DFT results

Task: estimate the PET-OMat-S (machine-learned potential) result for MnInAl2 in I4/mmm (remark: without LO-TO splitting).
Answer: top zone-centre optical mode 305 cm^-1

Task: estimate the Stillinger-Weber (force field) result for Zn5S3SeTe in R3m, no. 160 ((10-10) in-plane biaxial strain of -1.5%) (remark: without LO-TO splitting).
Answer: top zone-centre optical mode 459 cm^-1

Task: estimate the LDA result for Cd2Pb2SSe3 in P3m1 (remark: without LO-TO splitting).
Answer: top zone-centre optical mode 231 cm^-1

As measured, HgTe (zinc blende, F-43m) has a highest zone-centre phonon of 116 cm⁻¹ (film, 1.5 K, resonant Raman scattering).
Task: estimate the r²SCAN result for HgTe in F-43m, no. 216 (uniaxial [111] strain of +2%, laterally clamped) (remark: without LO-TO splitting).
Answer: top zone-centre optical mode 96 cm^-1

Q: What does r²SCAN give for In2Ni4Ti4SbP in I-4, no. 82 (remark: without LO-TO splitting)?
A: The top zone-centre optical mode is 314 cm^-1.

Q: What does PBEsol give for Zn2SeTe in R-3m (remark: without LO-TO splitting)?
A: The top zone-centre optical mode is 168 cm^-1.

Q: What does LDA give for cinnabar-type HgO (under uniaxial strain of +0.8% in the [0001] direction) (remark: without LO-TO splitting)?
A: The top zone-centre optical mode is 566 cm^-1.

Task: estimate the PBEsol result for OsSi4P4 in P1, no. 1 (remark: without LO-TO splitting).
Answer: top zone-centre optical mode 520 cm^-1

Q: What does PBEsol give for In2Ga2BN5 in Imm2, no. 44 (remark: without LO-TO splitting)?
A: The top zone-centre optical mode is 858 cm^-1.

Task: estimate the HSE06 result for PtVTi2 in P4/mmm, no. 123 (remark: without LO-TO splitting).
Answer: top zone-centre optical mode 319 cm^-1

Task: estimate the PBEsol result for Ti5TaC3 in P31m, no. 157 (remark: without LO-TO splitting).
Answer: top zone-centre optical mode 677 cm^-1

Q: What does PET-OMat-S (machine-learned potential) give for RhMoV2 in Fm-3m, no. 225 (remark: without LO-TO splitting)?
A: The top zone-centre optical mode is 223 cm^-1.